monoclinic magnesium molybdate (C2/c, No. 15), S atom occupying an O lattice site (2-fold site), 1/24 substitution
functional: rVV10
calculated largest energy gap near the Fermi level: 2.169 eV
calculated energy of the lowest unoccupied state relative to the highest occupied state: 2.169 eV
measured: undoped MgMoO4 (C2/m): band gap = 4.97 eV (single crystal, optical absorption edge)

orthorhombic BaCdS2 (Pnma, No. 62)
functional: HSE06
remark: doubtful: this method may have relaxed the cell to another structure than the given one
calculated largest energy gap near the Fermi level: 2.810 eV
calculated energy of the lowest unoccupied state relative to the highest occupied state: 2.810 eV